Calculated properties

formula  symmetry  functional  remark  result  expt.
Mn3FeRuW3O16  #5  r²SCAN+U  -  formation energy from the elements -2.0 eV atom⁻¹  -
Ru2IrO6  Pnnm  r2SCAN  -  ρ 8.60 g cm⁻³; E_coh 5.20 eV atom⁻¹; total density of states (TDOS) at EF 0.343 per eV per atom  -
MgSn2Sb2 (01-18)  #166  r²SCAN+rVV10  -  specific surface energy 0.5 J/m^2  -
CaCu3Ni2W2O12  #201  r2SCAN  -  shear modulus 95 GPa; modulus of elasticity in tension 245 GPa  -
TlAuSe  Cmcm  optB86b-vdW  -  formation energy from the elements -0.2 eV atom⁻¹  -
GeRu2O7  #11  r²SCAN+rVV10  -  total magnetic moment per atom 0.0 μ_B/atom  -
BaLa2Se4 (100)  #122  r2SCAN  -  specific surface energy 0.6 J/m^2  -
CoMnAlO4  #74  r²SCAN+U  -  bulk modulus K 188 GPa  -
Ni2In-type BaH2  -  r²SCAN, harmonic  -  lowest Γ-point optical phonon frequency (r2SCAN, negative if imaginary) 78 1/cm; highest Γ-point phonon frequency without LO-TO splitting (r2SCAN) 960 1/cm; lowest cell-doubling phonon frequency (r2SCAN, negative if imaginary) -128 1/cm; r2SCAN most negative phonon frequency (0 if no imaginary modes) -128 1/cm; highest r2SCAN phonon frequency 1079 1/cm  -
Cr3GeC  #63  r2SCAN  -  bulk modulus K 140 GPa  -
MgGa2GeO6  C2/c  r2SCAN  -  formation energy from the elements -2.2 eV atom⁻¹  -
InRuO4  #109  r2SCAN  -  ρ 6.58 g cm⁻³; ΔE vs. competing phases 32 meV per atom; E_coh 4.68 eV atom⁻¹  -
CmPS3  P-1  r²SCAN+rVV10  -  formation energy from the elements -1.2 eV atom⁻¹  -
GaHfSbO6  #29  r²SCAN+rVV10  -  total magnetic moment per atom 0.0 μ_B/atom  -
Cu4ZnO3  #5  r2SCAN  -  ρ 6.80 g cm⁻³; ΔE vs. competing phases 54 meV per atom; E_coh 3.94 eV atom⁻¹; total density of states (TDOS) at EF 0.11 per eV per atom  -
CoSiTe4  #1  r²SCAN+rVV10  -  formation energy from the elements -0.1 eV atom⁻¹  -
K4FeTe3  #187  r2SCAN  -  V/N 47 Å³/atom  -
Ga5C  #2  r2SCAN  -  total magnetic moment per atom 0.0 μ_B/atom  -
CoSn2O2F3  #7  r²SCAN+U+rVV10  -  formation energy from the elements -2.0 eV atom⁻¹  -
L12-ordered CrPt3  -  r2SCAN  -  V/N 15 Å³/atom  volume 14.52 Å³/atom (diffraction)
Zr2Nb3Fe7  P-3m1  PBEsol  -  bulk modulus K 187 GPa  -
SiAs2S5  P-421m  r²SCAN+rVV10  -  total magnetic moment per atom 0.0 μ_B/atom  -
Ba3Ru2O9  #167  r2SCAN  -  ρ 6.26 g cm⁻³; ΔE vs. competing phases -18 meV per atom; E_coh 5.20 eV atom⁻¹  -
SbAs  #166  r²SCAN+rVV10  -  calculated electronic band gap 0.0 eV  SbAs (R3m): band gap 0 eV (metallic, no gap)
Mn3RhH  #194  r2SCAN  -  ρ 7.68 g cm⁻³; ΔE vs. competing phases 23 meV per atom; E_coh 3.73 eV atom⁻¹; total density of states (TDOS) at EF 0.51 per eV per atom  -
Tl2MgO4  #227  r2SCAN  -  ρ 8.41 g cm⁻³; ΔE vs. competing phases 86 meV per atom; E_coh 3.79 eV atom⁻¹  -
CoGa2VTe6  #10  r²SCAN+rVV10  the magnetic order is undecided  total magnetic moment per atom 0.0 μ_B/atom  -
MnCoB2  #51  r2SCAN  -  V/N 8 Å³/atom  -
InSiPS2  #186  PET-MAD, harmonic, on a structure that the potential relaxed and DFT didn't  -  wavenumber of the lowest-lying q = 0 optical phonon computed with an ML potential (negative for an unstable mode) 32 1/cm; ML-potential frequency of the top Gamma-point phonon excluding the LO shift 557 1/cm; MLIP-predicted frequency of the softest cell-doubling mode (negative for an unstable mode) 33 1/cm; largest imaginary phonon frequency from a machine-learning potential (given as negative, 0 if none) 0 1/cm; highest phonon wavenumber calculated with a machine-learning force field 568 1/cm; average vibrational frequency calculated with a machine-learned force field 255 1/cm  -
SnSe2  #205  r²SCAN+rVV10  -  total magnetic moment per atom 0.0 μ_B/atom  -
PaNi  #199  r2SCAN  -  total magnetic moment per atom 0.0 μ_B/atom  -
Co2Cu3  #166  r2SCAN  the magnetic order is undecided  largest local moment 1.91 Bohr magnetons; magnetic polarization J 0.00 T; absolute spin polarisation at the Fermi level 0.00 %; FM stabilisation energy against the most favourable competing order -3.6 meV per magnetic atom  -